Calculated properties

Within HSE06@PBE, the (110) surface of 3C-SiC (F-43m) (6.2 Å film, hydrogen-capped) is found to have a computed band gap of 3.4 eV. As measured, bulk SiC (zincblende, F-43m) has a band gap of 2.42 eV (300 K, indirect).

A nanosheet of Ge2SSe (Pmc2_1, no. 26) (1-layer) was studied in HSE06 (remark: doubtful: the step to a band edge, which was taken from another method's bands, may not hold here), where its computed band gap equals 2.0 eV. In the lab, bulk Ge2SSe (alloy, Pnma) shows a band gap of 1.38 eV (polarised absorption and photoreflectance).

an AgC2KMo2(11-20) slab (P-6m2, no. 187) (7.8 Å thick layer) was studied in PBEsol, where its computed band gap equals 0.0 eV.

A (0001) slab of AlZr3 (~10 Å thick) was studied in LDA, where its computed band gap equals 0.0 eV.

Within HSE06, cubic BAs (F-43m) is found to have a computed band gap of 1.9 eV. Experimentally, BAs (F-43m) has a band gap of 1.81 eV (cubic).

a Sr2PbO4-type Cd2O4Sn(010) slab (5.0 Å thick layer) was studied in PBEsol, where its computed band gap equals 0.9 eV.

Within HSEsol, the (0001) surface of geikielite (MgTiO3) (R-3) (13.9 Å film) is found to have a computed band gap of 5.2 eV. Experiment gives bulk MgTiO3 (geikielite, R-3) a band gap of 3.7 eV.

A (001) slab of NSc (t ≈ 9 Å, outermost Sc atoms replaced with Al) was studied in HSEsol, where its computed band gap equals 1.5 eV.

Within PBE+rVV10L, a Ge2NiRu(100) slab (P2_1, no. 4) (9.5 Å thick layer) is found to have a computed band gap of 0.0 eV.

A sheet of GeP (C2/m) (2 layers) was studied in HSE06 (remark: doubtful: the k-mesh, or the interpolation on it, may be too coarse), where its computed band gap equals 1.1 eV. Experimentally, bulk GeP (C2/m) has a band gap of 0.9 eV.

Within LDA, Co6Ge2Si4Zr (P3m1, no. 156) is found to have a computed band gap of 0.0 eV.

a MgO2Zn(100) slab (Pmn2_1, no. 31) (9.8 Å thick layer) was studied in HSE06@PBE, where its computed band gap equals 3.9 eV. In experiments on Mg0.5Zn0.5O (alloy), the band gap is 4.5 eV (film, metastable solid solution).

A sheet of WMo3O12 (Cm) (1 layer) was studied in HSE06@PBE, where its computed band gap equals 2.8 eV.

A nanosheet of Ni2SSe (P4mm, no. 99) (5-layer stack) was studied in rev-vdW-DF2, where its computed band gap equals 0.0 eV.

Within HSEsol, vacancy-ordered double perovskite Cl6Cs2Zr is found to have a computed band gap of 5.0 eV. In the lab, Cl6Cs2Zr (Fm-3m) shows an optical gap of 4.77 eV (nanostructure, UV-visible absorption onset).

HfO4W (P-42_1m, no. 113) was studied in AM05, where its computed band gap equals 0.0 eV.

Within WC, a rocksalt NTi(110) slab (Fm-3m, no. 225) (4.5 Å thick layer) is found to have a computed band gap of 0.0 eV. Measurements on bulk NTi (rock-salt (B1), Fm-3m) find a band gap of 0 eV (a metal, no gap).

BN (P-6m2, no. 187) was studied in r2SCAN+rVV10, where its computed band gap equals 4.9 eV. Experimentally, BN (P-6m2) has an optical gap of 6.04 eV (deep-UV cryogenic micro-photoluminescence of the exciton).

a Hf2P2S(11-20) slab (P-3m1, no. 164) (7.5 Å thick layer) was studied in HSE06 (remark: doubtful: the step to a band edge, which was taken from another method's bands, may not hold here), where its computed band gap equals 0.0 eV.

a Hg4Te5Zn(11-20) slab (R3m, no. 160) (4.5 Å thick layer) was studied in r2SCAN, where its computed band gap equals 1.7 eV.

an Al2InP3(11-20) slab (P3m1, no. 156) (8.0 Å thick layer) was studied in PBE, where its computed band gap equals 1.5 eV.

a hexagonal Lu2O3(0001) slab (11.4 Å thick layer) was studied in HSEsol, where its computed band gap equals 5.3 eV. Experiment gives bulk Lu2O3 (cubic, Ia-3) a band gap of 5.8 eV.

Within PBE, O6PbSnTiZr (Pmm2, no. 25) is found to have a computed band gap of 1.6 eV.

a sphalerite TeZn(110) slab (4.4 Å thick layer) was studied in HSE06@PBE, where its computed band gap equals 3.1 eV. As measured, bulk TeZn (F-43m) has a band gap of 2.26 eV (bulk).